compound, symmetry, system, experiment, method, remark, theoretical band gap [eV]
ordered Hf0.5Ti0.5O2, I-4m2, +0.75% shear strain between [110] and [001], "Hf0.5Ti0.5O2 (orthorhombic, Pbcn): optical gap 3.42 eV (nanostructure, nanocrystalline sputtered film, allowed indirect transition, optical transmission)", DFT-PBEsol, "doubtful: the cells may differ in a second way, such as a distortion that only some of them made, so their differences needn't come from the stated change", 2.5
MoWTaTi, Cmm2, +1.6% biaxial strain in the (010) plane, -, PW91, -, 0.0
HfTiNi2Sn2, Pmn21, "+4.5% biaxial strain in the (100) plane, other dimensions held", -, HSE03, -, 0.2
ordered In0.8Al0.2P, R3m, -, "In0.8Al0.2P (P63mc): band gap 1.8 eV (nanostructure, 300 K, broad cathodoluminescence peak assigned to the shell)", RPBE, -, 1.1
TaYO4, P-4m2, -, TaYO4 (phase not stated): optical gap 5.2 eV (luminescence excitation spectrum), rev-vdW-DF2, -, 2.4
WMoSeTe3, P3m1, -, -, HSE06@PBE, -, 1.1
AlRbO2, Fd-3m, -, -, HSE06@PBE, -, 5.1
Al3CuIr, P3m1, -2.4% biaxial strain in the (10-10) plane, -, DFT-PBEsol, -, 0.0
ordered In0.25Ga0.25Al0.5N, P-42m, "+1.6% uniaxial strain along [001], other dimensions held", -, DFT-PBEsol, -, 1.8
TiCaO3, Amm2, -, TiCaO3 (perovskite): band gap 3.5 eV (approximate value), hybrid DFT (HSE06), -, 3.9
Pt2MoY, Amm2, -, -, SCAN, -, 0.0
ZnWO3, R-3c, -, -, BLYP, -, 0.0
TiMnO3-I, -, +3.38% shear strain between [1-100] and [11-20], -, DFT-PBE, -, 1.3
2H-CuScO2, P63/mmc, -, CuScO2 (phase not stated): optical gap 3.3 eV, GW (G0W0 from PBE), -, 3.5
chalcopyrite AlCuS2, I-42d, -, "band gap 3.49 eV (chalcopyrite, 300 K, direct, electroreflectance)", TASK, -, 2.7
cubic CdRbF3, -, -, -, hybrid DFT (HSE06), -, 5.2
ordered Sc0.5In0.5N, Cmmm, -, -, LAK, -, 1.9
Al2ZnO4 spinel, -, -3% biaxial strain in the (001) plane, -, HSE06@PBE, -, 5.9
alpha-GeTe, -, at 4 GPa, "GeTe (distorted rock salt, R3m) at ambient pressure: band gap 0.6 eV", hybrid DFT (HSE06), -, 0.6
AlN, F-43m, "+2% biaxial strain in the (111) plane, other dimensions held", "unstrained AlN (zincblende, F-43m): band gap 5.34 eV", GW (G0W0 from PBE), -, 4.5
Ga6P5As, P3m1, -1% biaxial strain in the (0001) plane, -, HSE06@PBE, -, 1.8
VSi5C6, P-4m2, -, -, PW91, -, 0.0
Cu2Ni3Sn2, Cm, -, -, DFT-PBE, -, 0.0
MgBaNa2P2O8, P-3, "-2.25% biaxial strain in the (0001) plane, other dimensions held", -, HSE06@PBE, -, 7.1